Simulation summary

compound & space group & case & expt. & theory & calculated band gap E$_{g}$ [eV] \\
\hline
Ag$_{3}$LiS$_{2}$ & R-3m & - & - & HSE06 & 3.1 \\
montroydite (HgO) & - & +2% biaxial strain in the (001) plane & unstrained HgO (Pnma): band gap = 2.2 eV (at an unstated temperature) & HSE06+D3 & 2.6 \\
NbSnS$_{2}$Se$_{2}$ & P-3m1 & - & - & vdW-DF3-opt1 & 0.0 \\
CaMnF$_{6}$ & R-3 & -4.5% uniaxial strain along [0001], other dimensions held & - & HSE06 & 5.7 \\
TaNb2Cr2Mo & Cmmm & -2.4% biaxial strain in the (010) plane & - & r2SCAN & 0.0 \\
Sn$_{2}$PtSSe$_{5}$ & P3m1 & at 2 GPa & - & rVV10 & 0.0 \\
hexagonal Y$_{2}$O$_{3}$ & P-3m1 & - & Y2O3 (cubic, Ia-3): band gap = 5.6 eV & r2SCAN0 & 6.8 \\
AlB3N3P & R3m & - & - & GFN1-xTB (tight binding) & 0.7 \\
Ag$_{2}$MgSiS$_{3}$Se & Cm & - & - & DSH & 2.7 \\
Zn$_{2}$Cu & P4/nmm & -2.4% biaxial strain in the (001) plane & - & HISS & 0.0 \\
CaMgPtGaO$_{6}$ & R3 & - & - & LDA & 0.0 \\
Br$_5$ClInLi$_2$Rb & P1 & under 1 GPa & - & mTASK & 4.6 \\